DFT results

Task: estimate the r²SCAN result for Cd2SeTe [P4/nmm] (+3% uniaxial strain along [100]).
Answer: c-axis lattice parameter 11.72 Å, density 6.886 g/cm³, mean distance to the closest neighbouring atom 2.823 Å, minimum first-shell distance around Cd 2.747 Å, first-shell Cd bond distance (max.) 3.179 Å and average transverse strain -0.971 %

Q: What does PBEsol give for stannite Cu₂CdSnSe₄ [I4̄2m] (uniaxial strain ε = -3% along [100])?
A: The average volume per atom is 23.9 Å³ per atom.
In the lab, unstrained Cu2CdSnSe4 (I-42m) shows a volume of 24.26 Å³/atom (diffraction).

Q: What does HSE06@PBE give for GeSiO₄ [P4̄2₁m]?
A: The computed Eg^dir is 5.096 eV.

Task: estimate the HSE06 result for BaPb₅ZrO₈ [Immm].
Answer: average volume per atom 18.5 Å³ per atom

Q: What does PBEsol give for ZnInAsTe [R3m]?
A: The ΔHf is -0.29 eV per atom.

Q: What does r²SCAN give for ZrO2 [Pca21] (+3% biaxial strain in the (010) plane)?
A: The mean in-plane stress (negative in compression) is 9.032 GPa.

Q: What does PBEsol give for MnGe₂ [C2/m]?
A: The ΔHf is -0.11 eV per atom.

Task: estimate the optB88-vdW result for PtIr₂Si₂ [P3̄m1].
Answer: near-Fermi-level density of states (DOS, window half-width ≈ 0.2 eV) 0.546 states/eV per atom